HSE06@PBE gives InGa2P3 [P3m1] (-3% uniaxial strain along [0001], other dimensions held) a computed bandgap energy of 1.80 eV.
In the lab, KMgF3 (Pm-3m) shows a highest zone-centre phonon of 456.7 cm⁻¹ (single crystal, infrared reflectivity at room temperature). PBEsol predicts that cubic perovskite KMgF3 (remark: without LO-TO splitting) has a maximum zone-center phonon frequency (no LO-TO splitting) of 467 cm⁻¹.
PBEsol predicts that Na3NbO8 [I-42m] has a frequency of the lowest Γ-point optical mode (negative values denote imaginary frequencies) of -82.50 cm⁻¹.
r²SCAN predicts that IrAl2 [Fm-3m] (remark: without LO-TO splitting) has a maximum zone-center phonon frequency (no LO-TO splitting) of 327 cm⁻¹.